Calculated properties

cubic dimagnesium stannide by HSE06+D3 → isotropic shear modulus 38.9 GPa, isotropic Young's modulus 93.1 GPa, isotropic Poisson's ratio 0.198, elastic constant C11 94.9 GPa, elastic constant C12 29.6 GPa, elastic constant C13 29.6 GPa; vs measured: shear modulus = 34.2 GPa (single crystal, isotropic average of measured single-crystal elastic constants), C11 = 82.4 GPa (sound velocities), C12 = 20.8 GPa (300 K)
Cs3Nb2AsSe11 (Cc) by LAK → calculated band gap 1.6 eV
trippkeite (copper(II) metaarsenite) by HSEsol (remark: the highest polar mode's) → TO phonon at Γ 788 cm⁻¹
BaCuTeF (P4/nmm), structure from r2SCAN relaxation by r2SCAN0 → calculated band gap 2.8 eV; vs measured: band gap = 2.3 eV
barium boride (Pm$\bar{3}$m) by r²SCAN → elastic constant C11 395 GPa, elastic constant C12 26.8 GPa, elastic constant C13 26.8 GPa, elastic constant C33 395 GPa
V6O13 (C2/m) by r2SCANh → elastic constant C33 280 GPa, elastic constant C44 64.4 GPa, elastic constant C66 56.2 GPa
K$_{2}$AgVS$_{4}$ (Fddd) by revPBE+D3 → formation energy -0.9 eV/atom
α-Li2IrO3 (C2/m) by PET-OMat, harmonic, on a structure that the potential relaxed and DFT didn't (remark: without LO-TO splitting) → highest zone-center phonon frequency 572 cm-1; vs measured: highest zone-centre phonon = 640 cm⁻¹ (powder, micro-Raman)
rock-salt muriate of potash by vdW-DF2 → TO phonon at Γ 147 cm⁻¹; vs measured: zone-centre TO phonon = 142.5 cm⁻¹ (NaCl structure, hyper-Raman)
barium manganese trioxide (P6$_{3}$mc) by PBE+U → electronic permittivity 5.06
braunite Mn$_{7}$SiO$_{12}$ by optB88-vdW → volume 10 Å³/atom; vs measured: volume = 10.33 Å³/atom (diffraction)
α-beryllium dihydride by HSE06, Reuss's bound, as under hydrostatic pressure → bulk modulus 24 GPa
Yb-211 (BaYb$_{2}$CuO$_{5}$) by r2SCAN+U → lattice constant a 12.041 Å, lattice constant b 5.602 Å, lattice constant c 7.069 Å; vs measured: a = 12.065, b = 5.615, c = 7.057 Å (diffraction, on the paper's own axes)
A15 vanadium-gallium (Pm$\bar{3}$n) by vdW-DF2 → formation energy 0.0 eV/atom
LiEuPSe4 (Ama2) by HSE06+D3 (remark: in its own antiferromagnetic order) → net magnetic moment 0.0 μB/atom
hardystonite (Ca$_{2}$ZnSi$_{2}$O$_{7}$) by LDA → formation energy -3.1 eV/atom